Task: estimate the PET-OMat-S (machine-learned potential) result for Ni2CuSn (F-43m).
Answer: E_form -0.06 eV per atom

Task: estimate the MACE-MPA-0 (machine-learned potential) result for Sn₂GeSiO₈ (P2/m, No. 10).
Answer: E_form -1.96 eV per atom

Q: What does PBE+D3(BJ) give for ZrW2MoS8 (P-6m2)?
A: The E_form is -1.03 eV per atom.

Task: estimate the GGA-PBE result for Cs₂PbSnBr₅Cl (Amm2, No. 38) (remark: doubtful: it includes the strain energy of another functional's geometry).
Answer: E_form -1.38 eV per atom

Q: What does PET-OMat-S+D3(BJ) (machine-learned potential) give for BiSbSe₂I₂ (Pmn2₁, No. 31)?
A: The E_form is -0.53 eV per atom.

Q: What does GGA-PBEsol give for B2 FeCo (Pm-3m)?
A: The E_form is -0.03 eV per atom.

Task: estimate the r²SCAN result for Lu₂TaNbO₈ (P2, No. 3).
Answer: E_form -3.51 eV per atom

Task: estimate the RPBE result for ScFe₂ (Fd3̄m, No. 227) (remark: doubtful: it includes the strain energy of another functional's geometry).
Answer: E_form -0.21 eV per atom

Q: What does SevenNet-0 (machine-learned potential) give for TiWB₃ (Cmcm, No. 63)?
A: The E_form is -0.68 eV per atom.

Task: estimate the GGA-PBEsol result for Al₃P₂As (Imm2, No. 44).
Answer: E_form -0.53 eV per atom

Q: What does GGA-PBEsol give for thallium gallium ditelluride (TlGaTe₂) (P4/mmm, No. 123)?
A: The E_form is -0.01 eV per atom.

Q: What does LAK give for Pt₄GeSi₃ (Pm, No. 6) (remark: doubtful: it includes the strain energy of another functional's geometry)?
A: The E_form is -0.55 eV per atom.

Q: What does MACE-MPA-0 (machine-learned potential) give for L12 Pd₃Fe?
A: The E_form is -0.10 eV per atom.
As measured, it has a formation enthalpy of -63.99 kJ/mol, or -0.1658 eV/atom (high-temperature direct synthesis calorimetry).

Q: What does MACE-MPA-0 (machine-learned potential) give for YInH₆O₆ (P6̄, No. 174)?
A: The E_form is -1.68 eV per atom.

Task: estimate the GGA-PBE result for Al2CS (R3m).
Answer: E_form -0.48 eV per atom

Q: What does PET-OMAD-S (machine-learned potential) give for Y₄Pd₄AlBi (P4/m, No. 83)?
A: The E_form is -0.88 eV per atom.

Task: estimate the GGA-PBE result for CaMoO₂S (P4/mmm, No. 123) (remark: doubtful: it includes the strain energy of another functional's geometry).
Answer: E_form -1.79 eV per atom

Q: What does PET-OMat-S (machine-learned potential) give for 12R-PbI2 (R-3m) (remark: doubtful: it includes the strain energy of another functional's geometry)?
A: The E_form is -0.79 eV per atom.
As measured, PbI2 (P-3m1) has a formation enthalpy of -175.48 kJ/mol (298 K).

Q: What does MACE-MPA-0 (machine-learned potential) give for Fe₄Co (R3̄m, No. 166)?
A: The E_form is -0.02 eV per atom.

Task: estimate the LDA result for MgPbO₂ (P4mm, No. 99) (remark: doubtful: it includes the strain energy of another functional's geometry).
Answer: E_form -1.85 eV per atom

Q: What does SevenNet-0 (machine-learned potential) give for Sn₃MoS₈ (P6̄m2, No. 187) (remark: doubtful: it includes the strain energy of another functional's geometry)?
A: The E_form is -0.30 eV per atom.

Task: estimate the GGA-PBE result for Zr2CTe2 (I4/mmm) (remark: doubtful: it includes the strain energy of another functional's geometry).
Answer: E_form -0.56 eV per atom

Q: What does rVV10 give for Ge₂C₃ (R3̄m, No. 166)?
A: The E_form is 0.71 eV per atom.

Q: What does GGA-PBE give for Co₂GeSi (Pmma, No. 51)?
A: The E_form is -0.18 eV per atom.